Computed values

DFT-PBEsol gives Pd4 Se1 (P-421c, tetragonal) (remark: without LO-TO splitting) a highest zone-center phonon of 230 cm⁻¹. PET-OMat-S (machine-learned potential) predicts that Au1 Ba2 Sb1 (P4/mmm, tetragonal) (remark: without LO-TO splitting) has a highest zone-center phonon of 102 cm⁻¹. DFT-PBEsol gives Cu1 Sn1 Ti1 (P63mc, hexagonal) (remark: without LO-TO splitting) a highest zone-center phonon of 239 cm⁻¹. DFT-r2SCAN gives LiNbO3-type MgTiO3 (-0.5% uniaxial deformation along [0001]) (remark: without LO-TO splitting) a highest zone-center phonon of 794 cm⁻¹. Experimentally, unstrained MgTiO3 (R-3) has a highest zone-centre phonon of 714 cm⁻¹ (powder, 293 K, Raman spectroscopy).